Task: estimate the DFT (PBEsol) result for Al4FeMn3 (space group P4/mmm) (-1.5% equibiaxial strain in (110)).
Answer: total magnetic moment per atom 0.76 μB/atom

Q: What does DFT (r2SCAN) give for WCo2Si6 (space group C222) (remark: without LO-TO splitting)?
A: The top zone-centre optical mode is 449 cm-1.

Task: estimate the DFT (PBEsol) result for PtPdMg2Sr2Si4 (space group C222).
Answer: mean atomic volume 19.1 A^3/atom

Task: estimate the DFT (PBEsol) result for HfPbO3 (space group P2_1/m).
Answer: lowest zone-center optical phonon frequency (negative if imaginary) 55.38 cm-1, lattice thermal conductivity (κ_xx + κ_yy + κ_zz)/3 at room temperature 5.977 W/(m K) and average lattice thermal conductivity of the isotopically pure crystal at room temperature 5.988 W/(m K)

Q: What does rVV10 give for Al2SeSI2 (space group P-1) (remark: doubtful: it relaxed to a cell whose proportions differ from the given one's by over 8%)?
A: The theoretical VBM–CBM gap is 1.64 eV.

Task: estimate the rVV10 result for orthorhombic Sb2Se3 (-1% equibiaxial strain in (010)).
Answer: theoretical VBM–CBM gap 0.72 eV
Experiment gives unstrained Sb2Se3 (Pnma) a band gap of 1.2 eV (300 K).

Task: estimate the DFT (PBEsol) result for InAlRaTe4 (space group I222) (uniaxially strained by +1.2% along [100]) (remark: without LO-TO splitting).
Answer: top zone-centre optical mode 300 cm-1

Task: estimate the revPBE0 result for metacinnabar (HgS) (+1.2% shear deformation between [110] and [001]).
Answer: theoretical VBM–CBM gap 1.13 eV
Experiment gives HgS (F-43m) an optical gap of 0.54 eV (film, absorption edge from transmission and reflection).

Q: What does HISS give for InB4P4Sb (space group I-4)?
A: The theoretical smallest valence-to-conduction band gap at the same k-point is 2.482 eV.

Task: estimate the MACE-MPA-0 (machine-learned potential) result for Al3NiIr2Ti3 (space group P-62m) (remark: without LO-TO splitting).
Answer: top zone-centre optical mode 295 cm-1

Task: estimate the hybrid DFT (HSE06) result for Ir4CaSrGe4 (space group Cmmm).
Answer: ΔE_f -0.77 eV/atom

Q: What does hybrid DFT (HSE06) give for Ca3As2P (space group P-62m) (-1.5% uniaxial strain along [0001])?
A: The mean atomic volume is 25.4 A^3/atom.

Task: estimate the DFT (PBEsol) result for Y2O2Te (space group I4/mmm).
Answer: a-axis lattice constant 3.889 Å, unit-cell edge length c 12.30 Å, calculated density 6.022 g/cm³, average distance from each atom to its closest neighbor 2.459 Å, shortest O–X distance (X in the first shell) 2.223 Å and maximum first-shell bond length around oxygen 2.223 Å

Q: What does AM05 give for Ru3V5 (space group Cmmm)?
A: The density of states N(E) averaged over approximately E_F ± 0.4 eV is 0.977 states/eV per atom.

Q: What does DFT (r2SCAN) give for antiperovskite Co4N ((001)-plane biaxial strain: +2.4%, cell clamped out of plane)?
A: The density of states N(E) averaged over approximately E_F ± 0.2 eV is 0.967 states/eV per atom, the spin polarization near the Fermi level is -81.17 %, the maximum atom-resolved spin moment is 2.116 μ_B, the E_strained − E_unstrained is 18.43 meV per atom and the mean in-plane stress σ_∥ (positive = tensile) is 11.38 GPa.
Measurements on Co4N (Pm-3m) find an ordered moment of 1.43 μB (film, for Co, 300 K, XMCD).

Q: What does MACE-MPA-0+D3(BJ) (machine-learned potential) give for VNb3O10 (space group Pm)?
A: The maximum zone-centre phonon frequency ω_max of the modelled cell is 914.2 cm-1.